Crystal, Symmetry, System, Method, Remark, Result, lab value
lead tin sulfide (Pb₄SnS₅), C2/m, "neutral S interstitial, 30 atoms per supercell", rev-vdW-DF2, -, computed largest spacing between adjacent energy levels near the Fermi level 0.560 eV; computed E_gap (HOMO-LUMO) 0.560 eV, "undoped Pb0.8Sn0.2S (alloy, Pnma): band gap = 1.22 eV (295 K, diffuse reflectance)"
Cd₂ZnS₂Te, P3m1, "neutral Te on the Cd site (site 1 of 4), 36 atoms per supercell", DFT-HSE06, -, computed largest spacing between adjacent energy levels near the Fermi level 1.528 eV; computed E_gap (HOMO-LUMO) 1.528 eV, -
lead hafnium titanium oxide (Pb₂HfTiO₆), Cm, "neutral Pb-site vacancy (site 1 of 2), 30 atoms per supercell", DFT-HSE06, -, computed largest spacing between adjacent energy levels near the Fermi level 3.869 eV; computed E_gap (HOMO-LUMO) 0.000 eV, -
Cd₄Se₃Te, Pc, -, DFT-HSE06, -, computed largest spacing between adjacent energy levels near the Fermi level 1.409 eV; computed E_gap (HOMO-LUMO) 1.409 eV, -
La₃O₄At, P4/mmm, -, DFT-HSE06, -, computed largest spacing between adjacent energy levels near the Fermi level 3.891 eV; computed E_gap (HOMO-LUMO) 3.891 eV, -
TiPdPb intermetallic, F4̄3m, "Al-for-Pb substitution, 1-in-8 replacement", DD-r²SCANH, doubtful, computed largest spacing between adjacent energy levels near the Fermi level 0.479 eV; net μ_spin per cell 0.250 μB; largest on-site spin moment 0.050 μB, -
MnRh2S4, I41/amd, "Al substituting for Rh, 1 in 8", DFT-HSE06, -, computed largest spacing between adjacent energy levels near the Fermi level 1.948 eV; computed E_gap (HOMO-LUMO) 1.948 eV; net μ_spin per cell 0.000 μB; largest on-site spin moment 4.417 μB, -
rubidium rhodium fluoride (Rb₃RhF₆), P1̄, "Ti-for-Rh substitution, 1-in-4 replacement", DFT-HSE06, -, computed largest spacing between adjacent energy levels near the Fermi level 2.590 eV; computed E_gap (HOMO-LUMO) 2.590 eV; net μ_spin per cell 1 μB; largest on-site spin moment 0.754 μB, -